Calculated properties

| formula | space group | system | functional | remark | volume [Å³ per atom] | experimental value |
|---|---|---|---|---|---|---|
| tetragonal ordered HgSe₀.₅S₀.₅ | P4̄m2 | - | rSCAN | - | 27.9 | - |
| triclinic C₆H₁₈N₈O₆S₂ | P1̄ | - | HSE06+D3 | - | 9.1 | volume 9.19 Å³/atom (100 K, diffraction) |
| orthorhombic MnFe₃Co₃ | Fmm2 | uniaxial strain ∥ [010]: -1.2% | r2SCAN | - | 11.6 | - |
| rhombohedral NaLaCu₂I₆ | R3̄ | - | vdW-DF-C09 | doubtful: it relaxed to a cell whose proportions differ from the given one's by over 8% | 35.3 | - |
| wurtzite CdO | P6₃mc | - | PBEsol | - | 16.3 | CdO (Fm-3m): volume 12.95 Å³/atom (diffraction) |
| monoclinic HfV₆Mn₂ | C2/m | - | r2SCAN+rVV10 | - | 13.3 | - |
| cubic TiCo | Pm3̄m | - | EAM (force field) | not the ground state | 14.2 | - |
| 4H-Ag | - | uniaxial strain ∥ [112̄0]: -1% | r2SCAN | - | 17.3 | unstrained Ag (P63/mmc): volume 18.04 Å³/atom (diffraction) |
| monoclinic NiCu₂ | C2/m | at 16 gigapascals | PET-OMat-S (machine-learned potential) | - | 10.5 | - |
| SrZnIn3 | I4mm | - | r2SCAN | - | 25.9 | - |
| tetragonal W₄Mo₃ | I4/mmm | uniaxial strain ∥ [110]: +2% | PBEsol | - | 15.7 | - |
| SnTiS3Te | P3m1 | - | r2SCAN+rVV10 | - | 23.3 | - |
| orthorhombic SrCu₂O₃ | Cmmm | - | PBEsol | - | 13.1 | - |
| monoclinic ordered Mg₀.₅Zn₀.₅O | Cm | +0.8% (001) biaxial strain | r2SCAN | - | 11.9 | - |
| rhombohedral Bi₃PTe₆ | R3m | - | rev-vdW-DF2 | - | 32.2 | - |
| hexagonal CaAuBi | P6₃mc | +1.5% (0001) biaxial strain | optB86b-vdW | - | 26.5 | unstrained CaAuBi (F-43m): volume 26.80 Å³/atom (diffraction) |